| compound | space group | system | experimental value | theory | remark | result |
|---|---|---|---|---|---|---|
| monoclinic Ag2CO3 | - | - | band gap = 2.5 eV (monoclinic) | HSE06 hybrid DFT | doubtful: it relaxed to a cell whose proportions differ from the given one's by over 8% | theoretical widest DOS gap near the Fermi level EF 2.050 eV; theoretical HOMO-LUMO gap 2.050 eV |
| orthorhombic BaUSi2O8 | Cmcm | antimony atom occupying a silicon lattice site (Sb_Si), substitution level 1/4 | - | DSH | doubtful | theoretical widest DOS gap near the Fermi level EF 3.647 eV |
| monoclinic Mg4CdZnO6 | C2/m | neutral cadmium-on-zinc antisite (Cd_Zn), cell size N_atoms = 48 | - | r2SCAN meta-GGA | - | theoretical widest DOS gap near the Fermi level EF 3.179 eV; theoretical HOMO-LUMO gap 3.179 eV |
| β-K2SO4-type Ba2SiO4 | - | lutetium atom occupying a barium lattice site (Lu_Ba) (7-fold site), substitution level 1/8 | - | HSE06 hybrid DFT | - | theoretical widest DOS gap near the Fermi level EF 5.774 eV; theoretical HOMO-LUMO gap 0.000 eV |
| orthorhombic Sr4HfCoO8 | Cmmm | neutral strontium-site vacancy (V_Sr) (site 1 of 2), cell size N_atoms = 28 | - | HSE06 hybrid DFT | - | theoretical widest DOS gap near the Fermi level EF 1.748 eV; theoretical HOMO-LUMO gap 1.748 eV; total magnetic moment per cell 4 Bohr magnetons; maximum local spin moment 1.618 Bohr magnetons |
| Ba2TiO4 | P21/c | - | - | MS-B86bl | - | theoretical widest DOS gap near the Fermi level EF 4.739 eV; theoretical HOMO-LUMO gap 4.739 eV |
| rhombohedral NaBiHf2O6 | R3 | neutral interstitial hydrogen (H_i), cell size N_atoms = 40 | - | r2SCAN+rVV10 | - | theoretical widest DOS gap near the Fermi level EF 2.061 eV; theoretical HOMO-LUMO gap 0.746 eV |
| cubic Ni2GeO4 | Fd-3m | selenium atom occupying a germanium lattice site (Se_Ge), substitution level 1/8 | - | PBEsol+U | - | theoretical widest DOS gap near the Fermi level EF 1.710 eV; theoretical HOMO-LUMO gap 1.710 eV |
| ceria (CeO2) | - | - | band gap = 3.19 eV | PBEsol+U | - | theoretical widest DOS gap near the Fermi level EF 2.451 eV; theoretical HOMO-LUMO gap 2.451 eV |
| monoclinic ordered Sn0.25Ge0.75Se0.875Te0.125 | Cm | - | - | TPSSh | - | theoretical widest DOS gap near the Fermi level EF 0.968 eV; theoretical HOMO-LUMO gap 0.968 eV |
| trigonal Ca9Sn3O2 | P-3m1 | - | - | r2SCAN meta-GGA | - | theoretical widest DOS gap near the Fermi level EF 0.318 eV; theoretical HOMO-LUMO gap 0.318 eV |
| tetragonal BaZrO3 | I4/mcm | gold atom occupying a zirconium lattice site (Au_Zr), substitution level 1/8 | undoped BaZrO3 (perovskite, Pm-3m): band gap = 5.0 eV (powder, optical spectroscopy) | DFT (PBEsol) | doubtful | theoretical widest DOS gap near the Fermi level EF 1.186 eV |
| tetragonal Cs2MnF5 | P4/mmm | zinc atom occupying a manganese lattice site (Zn_Mn), substitution level 1/4 | - | HSE06 hybrid DFT | not the ground state | theoretical widest DOS gap near the Fermi level EF 3.228 eV; theoretical HOMO-LUMO gap 3.228 eV; total magnetic moment per cell 11 Bohr magnetons; maximum local spin moment 3.441 Bohr magnetons |
| tetragonal Rb2MnCl5Br | I4mm | neutral manganese-site vacancy (V_Mn), cell size N_atoms = 36 | - | HSE06 hybrid DFT | - | theoretical widest DOS gap near the Fermi level EF 1.002 eV; theoretical HOMO-LUMO gap 1.002 eV; total magnetic moment per cell 9 Bohr magnetons; maximum local spin moment 3.390 Bohr magnetons |
| monoclinic CsLiHgSe2 | C2/m | neutral interstitial cesium (Cs_i), cell size N_atoms = 30 | - | TASK | - | theoretical widest DOS gap near the Fermi level EF 2.885 eV; theoretical HOMO-LUMO gap 0.000 eV |
| cubic Li6PO5Cl | F-43m | - | - | evGW@r2SCAN | - | theoretical widest DOS gap near the Fermi level EF 9.440 eV; theoretical HOMO-LUMO gap 9.440 eV |